1. K1 Na1 Sc1 Te4 Y1 (P2/m, No. 10): PET-MAD-S 1.6+D3(BJ) (machine-learned potential) formation energy per atom -1.55 eV atom⁻¹
2. ordered PbS<sub>0.6</sub>Se<sub>0.4</sub> (Immm, No. 71): MACE-MPA-0 (machine-learned potential) formation energy per atom -0.55 eV atom⁻¹
3. Cl6 Li1 Na2 Rh1 (R3, No. 146): r2SCAN+rVV10+SOC formation energy per atom -1.63 eV atom⁻¹
4. Ca2 La1 Y1 (P4mm, No. 99): LDA formation energy per atom 0.05 eV atom⁻¹
5. Ta2MoPd (Fm-3m): MS2 formation energy per atom -0.13 eV atom⁻¹
6. Ca3 O5 Si1 (P-43m, No. 215): r²SCAN formation energy per atom -3.20 eV atom⁻¹ [experiment: Ca3 O5 Si1 (phase not stated): formation enthalpy -688.1 kcal/mol (single crystal, 298 K)]
7. TaMoSi4C6 (P3m1): r²SCAN formation energy per atom -0.02 eV atom⁻¹
8. V3W2 (R-3m): PET-OMAD-S (machine-learned potential) formation energy per atom -0.08 eV atom⁻¹
9. ordered CsHgBrI<sub>0.5</sub>Cl<sub>1.5</sub> (Pm, No. 6): PBEsol+D3(BJ) (remark: doubtful: it includes the strain energy of another functional's geometry) formation energy per atom -1.26 eV atom⁻¹
10. ordered Cd<sub>0.6</sub>Hg<sub>0.4</sub>Se<sub>0.4</sub>Te<sub>0.6</sub> (R3m, No. 160): BEEF-vdW formation energy per atom -0.33 eV atom⁻¹
11. La2 Ni1 Sb1 (Amm2, No. 38): LDA formation energy per atom -0.66 eV atom⁻¹
12. Ba2 In2 O5 (P4/mmm, No. 123): r²SCAN formation energy per atom -2.31 eV atom⁻¹
13. La2Ag3AuSi4 (C222): GGA-PBEsol formation energy per atom -0.59 eV atom⁻¹
14. Al1 Y2 Zn1 (Amm2, No. 38): vdW-DF3-opt1 formation energy per atom -0.39 eV atom⁻¹
15. GaAl2BAs4 (P3m1): PET-MAD-S 1.6 (machine-learned potential) formation energy per atom -0.28 eV atom⁻¹
16. As2 Bi5 In7 (R3m, No. 160): PET-MAD-S 1.6 (machine-learned potential) formation energy per atom -0.14 eV atom⁻¹
17. ordered In<sub>0.75</sub>Al<sub>0.25</sub>Sb<sub>0.25</sub>As<sub>0.75</sub> (Pmm2, No. 25): LDA formation energy per atom -0.22 eV atom⁻¹
18. ordered Li<sub>0.5</sub>K<sub>0.5</sub>AlS<sub>2</sub> (I-4, No. 82): vdW-DF-cx formation energy per atom -1.44 eV atom⁻¹
19. C1 N1 Ru1 Ti1 (P-3m1, No. 164): r²SCAN formation energy per atom -0.29 eV atom⁻¹
20. K2TeO4 (I4/mmm): SevenNet-l3i5 (machine-learned potential) formation energy per atom -1.39 eV atom⁻¹
21. Sc6B2InSn (Fm-3m): GGA-PBEsol formation energy per atom -0.53 eV atom⁻¹
22. Ba2Zn4Bi3P (C222): HSE06 formation energy per atom -0.43 eV atom⁻¹
23. As2 Ba1 Pd1 Zn1 (I-4m2, No. 119): SevenNet-l3i5 (machine-learned potential) formation energy per atom -0.70 eV atom⁻¹
24. K1 Li1 Te2 Zn1 (P3m1, No. 156): LAK formation energy per atom -0.96 eV atom⁻¹
25. C1 O3 Sr1 (Imm2, No. 44): vdW-DF-C09 formation energy per atom -2.52 eV atom⁻¹ [experiment: C1 O3 Sr1 (Pnma): formation enthalpy -1233 kJ/mol, or -2.555 eV/atom (powder, 298.15 K, acid solution calorimetry)]
26. O4 Si1 Zn2 (Cmmm, No. 65): r2SCAN-L formation energy per atom -1.93 eV atom⁻¹ [experiment: O4 Si1 Zn2 (willemite, R-3): formation enthalpy -1636.5 kJ/mol (298 K)]
27. CaBi2S3O (Cm): GGA-PBEsol formation energy per atom -1.08 eV atom⁻¹
28. K2Mg2PAs (P4mm): vdW-DF3-opt2 (remark: doubtful: it includes the strain energy of another functional's geometry) formation energy per atom -0.72 eV atom⁻¹
29. SrCaBi3 (C2/c): HSE06 formation energy per atom -0.72 eV atom⁻¹
30. Al1 As1 Se1 Sn1 (P3m1, No. 156): optB88-vdW formation energy per atom -0.42 eV atom⁻¹
31. P1 Rb1 S1 Se2 (Immm, No. 71): PET-OMAD-S (machine-learned potential) formation energy per atom -0.56 eV atom⁻¹
32. Lu2AuO2 (I4/mmm): optB88-vdW formation energy per atom -2.83 eV atom⁻¹